monoclinic ordered CdI₁.₅Cl₁.₅ (C2, no. 5), +3% biaxial strain in (001), no Poisson relaxation by sX-LDA => calculated minimum direct band gap 3.165 eV
monoclinic V₂Ti₂CN (Pm, no. 6) by r2SCAN => N(E) within ~0.2 eV of E_F 0.520 states/eV per atom, directionally averaged bare plasma frequency 2.841 eV, directionally averaged resistivity–mean free path product 16.80 10⁻¹⁶ Ω m²
tetragonal Sc₂CoAl₈ (P4/mmm, no. 123) by r2SCAN => formation energy -0.5 eV per atom
tetragonal NOClF₄ (I4cm, no. 108), at p = 1.5 GPa by PET-OMAD-S+D3(BJ) (machine-learned potential) (remark: without LO-TO splitting) => ω_max(Γ) 2223 cm^-1
indium vanadate-V, -1.5% biaxial strain parallel to (001) by DD-RSH-CAM => calculated minimum direct band gap 3.971 eV
tetragonal CGe₂ (I4₁/amd, no. 141) by optPBE-vdW => cell volume per atom 16 Å3/atom
hexagonal BaRh₂Zn₃ (P6/mmm, no. 191) by MVS => N(E) within ~0.2 eV of E_F 0.255 states/eV per atom
Li2SnO3 (Cmmm) by WC => lowest Γ-point phonon frequency excluding acoustic modes (imaginary reported as negative) 206.2 cm^-1
rhombohedral SrCu₂Zn (R3̄m, no. 166) by vdW-DF-cx (remark: doubtful: it includes the strain energy of another functional's geometry) => formation energy -0.1 eV per atom
tetragonal MgZn₂O₃ (I4̄m2, no. 119), -2.25% biaxial strain parallel to (110) by HSE12s => calculated minimum direct band gap 3.565 eV [experimental value: MgZn2O3 (alloy, P63mc): band gap = 3.99 eV (film, optical transmission)]
rhombohedral Pb₂GeSi₂ (R3̄m, no. 166) by PET-OMAD-S (machine-learned potential) => cell volume per atom 27 Å3/atom
B2 ZrRu (Pm-3m) by AM05 => N(E) within ~0.4 eV of E_F 0.387 states/eV per atom
monoclinic Fe₂As₂O₇ (C2/m, no. 12) by PBEsol => mass per unit volume 4.726 g/cm3, a-axis length 6.271 Å, β angle of the conventional unit cell 100.5 °
rhombohedral gold(III) fluoride (AuF₃) (R3̄m, no. 166) by HSE12 => calculated energy band gap 0.0 eV
tetragonal KS₈ (I4/mmm, no. 139) by LDA => cell volume per atom 26 Å3/atom
tetragonal SrTiPt (P4/nmm, no. 129), same cell size and shape as SrHfPt by PBEsol+DMFT => largest screened d-shell local moment in the paramagnetic phase 0.275 μ_B, largest unscreened (instantaneous) d-shell local moment 1.683 μ_B, m*/m_band 1.179
trigonal YScCu₂Ga₂ (P3̄m1, no. 164) by r2SCAN => calculated energy band gap 0.0 eV
trigonal MgPd₃Co₂ (P3̄m1, no. 164) by PET-OMat-S (machine-learned potential) (remark: without LO-TO splitting) => ω_max(Γ) 302 cm^-1
cubic NbRu₂Cu (Fm3̄m, no. 225) by HSE06 => bulk modulus 241 GPa
tetragonal HfNbC₂ (P4/mmm, no. 123) by PET-OMAD-S (machine-learned potential) => bulk modulus 254 GPa
tetragonal K₂LiScBr₆ (I4/m, no. 87) by BEEF-vdW (remark: doubtful) => m_e* 3.41 m_e
trigonal CoNiSn₂ (P3̄m1, no. 164) by HSE06 => lowest Γ-point phonon frequency excluding acoustic modes (imaginary reported as negative) 141.4 cm^-1
cubic AlRuPdIn (F4̄3m, no. 216) by PBEsol (remark: without LO-TO splitting) => ω_max(Γ) 246 cm^-1
orthorhombic Fr₂CaTe₂ (Ibam, no. 72) by r2SCAN (remark: without LO-TO splitting) => ω_max(Γ) 235 cm^-1